First-principles data

lithium indium sulfide (LiInS2) in R-3m, no. 166
functional: DFT-PBEsol
volume: 18.3 Å³/atom
expt.: LiInS2 (Pna21): volume 22.43 Å³/atom (diffraction)

lead mercury tin sulfide (PbHgSnS3) in P3m1, no. 156
functional: MACE-MPA-0 (machine-learned potential)
remark: without LO-TO splitting
top optical phonon: 227 cm-1

scandium tungsten nitride (Sc2WN4) in Fddd, no. 70
functional: optB88-vdW
remark: doubtful: it includes the strain energy of another functional's geometry
energy of formation: -1.34 eV/atom

yttrium scandium aluminum nitride (YScAlN3) in P3m1, no. 156, uniaxial strain ε = +0.8% along [1-100]
functional: LAK
volume: 11.7 Å³/atom

Na3HF2 in Immm, no. 71, uniaxial strain ε = +1.6% along [001]
functional: HLE16
mean electronic relative permittivity: 1.831
long-wavelength refractive index (mean over directions): 1.353

barium magnesium selenide (Ba2MgSe3) in Immm, no. 71
functional: PET-MAD-S 1.6 (machine-learned potential)
remark: without LO-TO splitting
top optical phonon: 211 cm-1

Mo2PdTe3Se3 in R3, no. 146
functional: rVV10
remark: doubtful
energy of formation: -0.12 eV/atom

barium titanium sulfide (BaTiS3) in R-3c, no. 167
functional: MS1
theoretical smallest direct gap: 0.475 eV
expt.: BaTiS3 (quasi-1D hexagonal, P63cm): band gap 0.28 eV (optical absorption)

As3PTe6 in Pm
functional: r²SCAN+D3(BJ)
remark: doubtful: the cells may differ in a second way, such as a distortion that only some of them made, so their differences needn't come from the stated change
highest zone-centre vibration of the computed cell: 266.5 cm⁻¹

Cu2GeS3 in Imm2, no. 44, uniaxial strain ε = -0.75% along [010]
functional: hybrid DFT (HSE06)
volume: 18.6 Å³/atom

A15 V3Au in Pm-3n
functional: OFR2
remark: doubtful: it includes the strain energy of another functional's geometry
energy of formation: -0.07 eV/atom

ordered VMoS0.5Se3.5 in P3m1, no. 156
functional: rev-vdW-DF2
remark: doubtful: it includes the strain energy of another functional's geometry
energy of formation: -0.74 eV/atom

ordered MgGe2S1.5Se1.5 in Cm, no. 8
functional: DFT (r2SCAN)
hole mass (harmonic mean over directions): 0.314 m_e

NaInSeTe in R3m, no. 160
functional: DFT-PBEsol
volume: 34.6 Å³/atom

Ga3SeP2 in Immm, no. 71
functional: DFT (r2SCAN)
energy of formation: -0.20 eV/atom

intermetallic PdAl2 in Fm-3m, no. 225, +3.6% isotropic strain within the (001) plane
functional: DFT-PBEsol
volume: 17.5 Å³/atom